First-principles data

GaAsO4 (P2_1/c) by HSE06 hybrid DFT => calculated electronic band gap 3.14 eV
ScHf2Ir2PtSnBiTe (Imm2) by HSE06 hybrid DFT => calculated electronic band gap 0.44 eV
MgCdS2 (R3m) by r2SCANh => calculated electronic band gap 3.02 eV
Sn7As6Te (R-3) by r2SCAN meta-GGA => calculated electronic band gap 0.00 eV
VCrB8 (P2/m) by r2SCAN+rVV10 => calculated electronic band gap 0.00 eV
HgAl2Sb2Te (Imm2) by r2SCAN meta-GGA => calculated electronic band gap 1.19 eV
Li2HfMoO6 (R3) by r2SCANh => calculated electronic band gap 3.78 eV
La2SnS5 (Pbam) by HSE06 hybrid DFT => calculated electronic band gap 0.58 eV
MgGa6Al5Nb3O24 (Cm) by HSE06 hybrid DFT => calculated electronic band gap 2.03 eV
Cs3NbTe4 (Pnma) by HSE06 hybrid DFT => calculated electronic band gap 2.08 eV
LiGa2SnSb (R3m) by HSE06 hybrid DFT (remark: without spin-orbit coupling) => calculated electronic band gap 0.13 eV
Ba3Ag8 (P-6m2) by r2SCAN meta-GGA => calculated electronic band gap 0.00 eV
Bi2O2(TeO3) (Cmce) by r2SCAN+rVV10 => calculated electronic band gap 2.30 eV; vs experimental value: Bi2O2(TeO3) (Aem2): band gap = 3.21 eV
BaMg(O2)2 (P4/mmm) by HSE06 hybrid DFT => calculated electronic band gap 2.68 eV
SrRh2O4 (Pnma) by r2SCAN meta-GGA => calculated electronic band gap 0.96 eV
LiBSe2 (I-42d) by an optimally tuned hybrid with spin-orbit coupling => calculated electronic band gap 3.27 eV
AgBiSnSeS2 (P3m1) by HSE06 hybrid DFT => calculated electronic band gap 0.68 eV
paraelectric BaAl2O4 by HSE06 hybrid DFT => calculated electronic band gap 5.64 eV; vs experimental value: BaAl2O4 (P63): band gap = 5.8 eV (approximate)
Na2Ba2O (P6_3/mmc) by r2SCAN meta-GGA => calculated electronic band gap 0.00 eV
La5AuTe4 (I4/mmm) by r2SCAN meta-GGA => calculated electronic band gap 0.00 eV
Zn2HfTiN4 (Pc) by DD-RSH-CAM with spin-orbit coupling => calculated electronic band gap 4.17 eV
Tl2PbS2 (R-3m) by HSE06 hybrid DFT => calculated electronic band gap 0.46 eV
ScZrTe6 (Pm) by r2SCAN+D4 => calculated electronic band gap 0.00 eV
Ca2Mg(CO3)3 (P31c) by DD-r2SCANH => calculated electronic band gap 9.24 eV